Mo3Nb3C4 (#99), under an applied pressure of 5 GPa by LDA → theoretical electronic band gap 0.00 eV
V3Fe3Sn2 (P-6m2), +4.5% uniaxial strain along [0001], other dimensions held by PBE → theoretical electronic band gap 0.00 eV
MgI2 (#166), +3% equibiaxial strain in (0001) by GW (G0W0@PBE) → theoretical electronic band gap 4.68 eV
NiCaSi2O6 (#15) by r²SCAN → theoretical electronic band gap 3.15 eV
SnSiO4 (#82) by GW (G0W0@LDA) → theoretical electronic band gap 6.09 eV
WMoO5 (#107), constrained to the TiWO5 lattice by PBE → theoretical electronic band gap 0.00 eV
MoWN2 (#44), uniaxial strain ∥ [100]: +2% by r²SCAN → theoretical electronic band gap 0.00 eV
GeP, sheet, +2.25% biaxial strain in its plane by HSE06 → theoretical electronic band gap 2.32 eV
CdI2-type PtSe2 by PBE+D3(BJ) → theoretical electronic band gap 0.00 eV [measured: PtSe2 (1T, P-3m1): band gap 0.62 eV (film, bilayer, scanning tunneling spectroscopy)]
CsCaI2Br (Pmmm), +2% biaxial strain in the (001) plane, other dimensions held by r²SCAN → theoretical electronic band gap 4.29 eV
ZrPbO3 (#38) by PBEsol → theoretical electronic band gap 2.54 eV
D03 AlFe3, under an applied pressure of 12 GPa by revTPSS → theoretical electronic band gap 0.00 eV [measured: AlFe3 (Fm-3m) at ambient pressure: band gap 0 eV (metallic, no gap)]
Heusler SnCuNi2 by WC → theoretical electronic band gap 0.00 eV
WPdS3Se (#156) by r2SCAN+rVV10 → theoretical electronic band gap 0.00 eV
hexagonal TiBaS3 (#194), under an applied pressure of 3 GPa by PBE → theoretical electronic band gap 0.00 eV [measured: TiBaS3 (P63/mmc) at ambient pressure: band gap 0.27 eV (lowest infrared absorption edge)]
AlInN2 (#123) by PBEsol0 → theoretical electronic band gap 3.12 eV [measured: Al0.5In0.5N (alloy, wurtzite, P63mc): optical gap 2.56 eV (film, sputtered on sapphire, degenerate n-type 10^20-10^21 cm-3, Burstein-Moss shifted)]
MgSn3O4, 2D sheet by HSE06@PBE → theoretical electronic band gap 3.49 eV
Ga3InTe4 (#156), uniaxial strain ∥ [1-100]: -2% by PBE0@PBE → theoretical electronic band gap 1.25 eV
PbK4P2 (#166) by HSEsol → theoretical electronic band gap 0.00 eV
KTlTeCl6 (P4/nmm) by r²SCAN → theoretical electronic band gap 2.46 eV
SiGe (#166), -1.5% equibiaxial strain in (11-20) by PBE0@PBE → theoretical electronic band gap 1.38 eV [measured: Si0.5Ge0.5 (alloy, amorphous): optical gap 1.45 eV (film, hydrogenated a-Si,Ge:H, about 50 at.% Ge, glow discharge, Tauc plot)]
h-BN, +2.4% biaxial strain in (0001), no Poisson relaxation by r2SCANh → theoretical electronic band gap 4.64 eV [measured: unstrained BN (hexagonal, P63/mmc): band gap 6.0 eV]
NbHfEuKO6 (#216) by PBEsol → theoretical electronic band gap 0.00 eV
SnIn2Cd3O8 (#8) by HSEsol → theoretical electronic band gap 1.38 eV